Simulation summary

DFT-r2SCAN predicts that TaLaBa2O6 (space group R-3) (+4.5% biaxial strain in the (0001) plane, other dimensions held) has a lowest optical-branch frequency at the BZ center (negative for an imaginary mode) of 54.61 1/cm.

DFT-PBEsol predicts that B2 AlRh (space group Pm-3m) has a N(E) within ~0.2 eV of EF of 0.266 states/eV per atom, a ⟨vF⟩ of 5.736 10⁵ m/s and a melting temperature Tm of 2638 K. In experiments on it, the melting point is 2333 K (phase-diagram study by thermal analysis).

DFT-r2SCAN predicts that Bi3SbSe3Te3 (space group Cm) has a shortest center-to-vertex distance in the Se coordination polyhedron of 2.820 angstrom and a longest Se bond length in the first coordination shell of 3.197 angstrom.

GFN1-xTB (tight binding) predicts that In2PAs (space group P3m1) (-1.5% uniaxial strain along [0001], other dimensions held) has a lowest optical-branch frequency at the BZ center (negative for an imaginary mode) of 26.53 1/cm.